Formula & Space group & Case & Functional & Remark & Result & lab value \\
\hline
Si$_2$CSn & Cm & - & PBEsol & - & density of states within about 0.4 eV of the Fermi level 0.197 states/eV per atom & - \\
BiSbS$_2$Te & P2/m & - & PET-MAD-S 1.6+D3(BJ) (machine-learned potential) & - & formation energy -0.3 eV per atom & - \\
GaAl$_4$BAs$_6$ & Cm & - & PBE & - & energy of mixing from GaAl5As6 and GaB5As6 in the Cm structure 70.78 meV/atom & - \\
ordered Hf$_{0.25}$Ti$_{0.75}$O$_2$ & Cmmm & Nb dopant on a Ti site (Nb$_{Ti}$) (site 1 of 2), 1 of 6 replaced & r²SCAN & - & calculated widest gap near the Fermi level 2.350 eV; calculated gap between filled and empty levels 0.000 eV & - \\
In$_3$PSb$_2$(11$\bar{2}$0) surface & P3m1 & film thickness 6.7 Å & PET-OMAD-S (machine-learned potential) & - & surface energy 0.5 J/m² & - \\
TaW2Mo3 & Cmm2 & (010) surface, 6.7 Å film & vdW-DF-cx & - & work function 4.6 eV & - \\
PdAu & Pm-3m & (110) surface, 9.1 Å film & LDA & - & work function 5.5 eV & - \\
Ti$_2$NbN$_3$(001) surface & I4/mmm & film thickness 19.2 Å & PBE & - & work function 3.3 eV & - \\
ordered InSe$_{0.5}$S$_{0.5}$ & P$\bar{3}$m1 & ultrathin sheet, thickness of 2 layers & vdW-DF-cx & - & electron affinity 4.7 eV & - \\
anticotunnite rubidium sulfide & - & - & PET-OMat-S (machine-learned potential) & - & volume 37 Å³ per atom & Rb2S (Fm-3m): volume = 37.31 Å³/atom (diffraction) \\
sodium auride & Pm$\bar{3}$m & - & SCAN & - & volume 20 Å³ per atom & - \\
nickel carbonate & R$\bar{3}$c & neutral Ni vacancy (V$_{Ni}$), pure-element reservoirs, 40-atom supercell & r²SCAN & doubtful: it includes the strain energy of another functional's geometry & formation energy 4.5 eV & - \\
ordered MoS$_{1.5}$Se$_{0.5}$ & P2$_1$/m & P dopant on a S site (P$_{S}$) (site 3 of 3), doped with 16.7% phosphorus & r2SCAN+D3(BJ) & - & lattice constant a 5.573 Å; lattice constant b 3.228 Å; lattice constant c 12.25 Å; mean distance from the doped site to its 3 nearest neighbours 2.392 Å; change in volume per atom -1.065 % & - \\
ordered Mg$_{0.5}$Zn$_{0.5}$O & Cm & - & PBEsol & - & calculated band gap 1.9 eV & Mg0.5Zn0.5O (alloy): band gap = 4.5 eV (film, metastable solid solution) \\
B2 ScRu & - & Nb dopant on a Sc site (Nb$_{Sc}$), 1 of 16 replaced & PBEsol & - & lattice constant a 3.166 Å; mean distance from the doped site to its 8 nearest neighbours 2.678 Å; change in volume per atom -0.237 % & - \\
Na2CaOF2 & P4/mmm & neutral Na vacancy, 24-atom cell, from the pure elements & PBEsol & doubtful: it includes the strain energy of another functional's geometry & formation energy 3.2 eV & - \\
Pb3Sn2SeTe4 & I4mm & (100) surface, 6.7 Å film & PBE & - & electron affinity 4.1 eV & - \\
ordered WGe$_{0.5}$Si$_{1.5}$ & - & slab model of the (010) surface, approximately 12 Å in thickness, {110}-oriented in the parent tetragonal frame, hafnium in place of the outermost germanium & PBE & - & work function 4.1 eV & - \\
Ti$_2$GeO$_6$ & C222 & - & PBE & - & mean electronic relative permittivity 3.238; long-wavelength refractive index (mean over directions) 1.800 & - \\
alpha-LiAlO2 & R-3m & (11-20) surface, 8.4 Å film & PBE & - & electron affinity 2.3 eV & - \\
rock-salt InN & Fm-3m & (001) surface, 16.3 Å film & PBEsol & - & mean distance to the nearest neighbour 2.314 Å; distance between the film's outermost nuclei 13.93 Å; shortest distance between two atoms 2.302 Å & - \\
Bi6Se2STe6 & - & sheet & PBEsol & - & mean distance to the nearest neighbour 3.023 Å; height between the outermost atoms 7.139 Å; lattice constant a 7.360 Å; mean distance from Se to its 6 nearest neighbours 3.058 Å; mean distance from S to its 6 nearest neighbours 3.014 Å & - \\
platinum(111) surface & - & film thickness 11.5 Å & PET-OMAD-S (machine-learned potential) & - & surface energy 1.6 J/m² & Pt (Fm-3m): mean surface energy = 2.28 J/m² (at the melting point) \\
gallium antimonide & Pa$\bar{3}$ & - & PET-OMat-S (machine-learned potential) & - & volume 27 Å³ per atom & - \\